compound & space group & case & method & remark & result & expt. \\
\hline
MgNi4Ga3 & R-3m & at 8 GPa & r2SCAN-L & - & density of electronic states g(E) within roughly 0.2 eV on either side of the Fermi level 0.440 states/eV per atom & - \\
LiBaSr$_3$B$_3$N$_6$ & R$\bar{3}$m, No. 166 & - & DD-r2SCANH & - & calculated lowest direct band-gap energy E$_{dir}$ 5.199 eV & - \\
Y$_2$Hf$_2$Ni$_3$ & R$\bar{3}$m, No. 166 & - & DFT (r2SCAN) & - & theoretical density 8.403 g cm⁻³; mean nearest-neighbour (NN) spacing 2.690 angstrom; lattice parameter along the a axis 4.369 angstrom; lattice parameter c 25.49 angstrom; avg. 1NN shell distance (Ni site) 2.892 angstrom & - \\
Mn$_3$Co & P$\bar{4}$m2, No. 115 & - & DFT (PBEsol) & - & theoretical density 9.060 g cm⁻³; mean nearest-neighbour (NN) spacing 2.433 angstrom; lattice parameter along the a axis 3.441 angstrom; lattice parameter c 3.463 angstrom; mean distance between the cobalt site and the 12 closest atoms 2.438 angstrom & - \\
In7GaAs4Bi4 & Pm & on the lattice of In7GaAs4Sb4 & vdW-DF2 & - & calculated E$_{gap}$ 0.0 eV & - \\
RuNi$_6$Cu & P4/mmm, No. 123 & - & vdW-DF-cx & - & net spin moment 0.1 Bohr magnetons per atom & - \\
LaAg$_2$O$_4$ & I4$_1$/a, No. 88 & - & GAM & doubtful: it includes the strain energy of another functional's geometry & E$_{form}$ -1.0 eV/atom & - \\
Nb$_6$Sn$_2$As & P$\bar{6}$2m, No. 189 & - & DFT (PBEsol) & - & atomic volume 18 Å3/atom & - \\
2H-CuAlO2 & P63/mmc & +1.5% biaxial strain in the (10-10) plane & AM05 & - & strain energy E$_s$ 6.286 meV per atom; average in-plane stress (tensile positive) 6.524 GPa & - \\
SnGe$_5$Se$_5$Te & P2/m, No. 10 & under 2 GPa & MACE-MPA-0 (machine-learned potential) & - & atomic volume 23 Å3/atom & - \\
half-Heusler HfPtPb & - & - & DFT (PBEsol) & - & VRH Poisson's ratio 0.318; polycrystalline longitudinal sound velocity 3.854 km/s; speed of sound (shear waves, polycrystal) 1.990 km/s; Debye temperature from elastic constants 237.6 K & - \\
CaIr$_2$In$_2$ & I4/mmm, No. 139 & uniaxial strain ∥ [001]: +1% & vdW-DF-C09 & - & atomic volume 22 Å3/atom & - \\
Ta$_5$Mn$_4$Rh & P4/mmm, No. 123 & - & DFT (PBEsol) & - & E$_{form}$ -0.3 eV/atom & - \\
RbCd4P2As & R-3m & - & PET-OMat-S (machine-learned potential) & - & bulk elastic modulus 36 GPa & - \\
tetragonal barium titanate & - & +3.6% [100]/[001] shear strain & DFT (r2SCAN) & - & photon energy at which the absorption coefficient reaches 10 μm⁻¹ 3.309 eV; optical reflectance for 589 nm light 18.39 %; real refractive index (589 nm) 2.501; k at 589 nm 0.000; real refractive index (193 nm) 1.904; k at 193 nm 0.794 & unstrained BaTiO3 (P4mm): refractive index 2.4 (average index) \\
ScNbBi & I4/mmm, No. 139 & - & PET-OMAD-S (machine-learned potential) & - & bulk elastic modulus 94 GPa & - \\
CaGeTe2 & P4/mmm & - & DFT (r2SCAN) & - & lattice parameter along the a axis 4.384 angstrom; lattice parameter c 6.232 angstrom; theoretical density 5.101 g cm⁻³; mean nearest-neighbour (NN) spacing 3.100 angstrom & - \\
Pb2SnS3 & Immm & started as Immm & SOGGA & - & bulk elastic modulus 62 GPa & - \\
MnPt2Co3 & C2/m & - & PBEsol+DMFT & - & max. long-lived d moment (PM state) 3.690 μB; maximum equal-time d-shell moment 3.831 μB & - \\
ZrTiO4 & I-4m2 & - & AM05 & - & atomic volume 13 Å3/atom & - \\
CrAlF6 & Fm-3m & on the lattice of MoAlF6 & DFT-LDA & - & net spin moment 0.4 Bohr magnetons per atom & - \\
CdHfF$_6$ & P4/mmm, No. 123 & - & DFT (r2SCAN) & - & photon energy at which the absorption coefficient reaches 10 μm⁻¹ 6.417 eV; real refractive index (193 nm) 1.631; k at 193 nm 0.152 & - \\
Cd3Zn2Se5 & I-4m2 & - & DFT (r2SCAN) & - & E$_{form}$ -0.8 eV/atom & - \\
WMo$_3$S$_7$Te & Pm, No. 6 & - & rev-vdW-DF2 & - & directionally averaged hole effective mass (harmonic mean) 0.909 m0 & - \\
Ag$_7$Cu & Fm$\bar{3}$m, No. 225 & - & GFN1-xTB (tight binding) & - & polycrystalline shear modulus in the Voigt-Reuss-Hill approximation 22.91 GPa; polycrystalline Young's modulus (Hill) 64.23 GPa; C$_{11}$ 128.4 GPa; C$_{12}$ 99.03 GPa; C$_{44}$ 30.85 GPa; VRH Poisson's ratio 0.402 & - \\
In$_4$AlPBi$_4$ & Imm2, No. 44 & constrained to the In$_4$AlPSb$_4$ lattice & hybrid DFT (HSE06) & - & calculated E$_{gap}$ 0.0 eV & - \\
AuAgBr6 & P312 & - & rMS-RPBEl & - & atomic volume 31 Å3/atom & - \\
MgCdScN & R3m, No. 160 & - & DFT (r2SCAN) & - & theoretical density 4.695 g cm⁻³; mean nearest-neighbour (NN) spacing 2.253 angstrom; lattice parameter along the a axis 6.444 angstrom; lattice parameter c 23.09 angstrom & - \\
SrPbO$_3$ (strontium plumbate) & Imma, No. 74 & - & HSEsol & - & atomic volume 14 Å3/atom & SrPbO3 (Pnma): volume 14.54 Å³/atom (diffraction) \\
Ge$_3$Sn$_2$SeTe$_4$ & Imm2, No. 44 & (001) in-plane biaxial strain of +3%, no out-of-plane cell relaxation & hybrid DFT (HSE06) & - & calculated E$_{gap}$ 0.4 eV & - \\
CaSbAsO6 & P312 & - & LMBJ & - & electron effective mass 0.62 m0 & - \\
Mg$_2$Hg$_3$Te$_5$ & I$\bar{4}$m2, No. 119 & - & DFT (PBEsol) & - & atomic volume 34 Å3/atom & - \\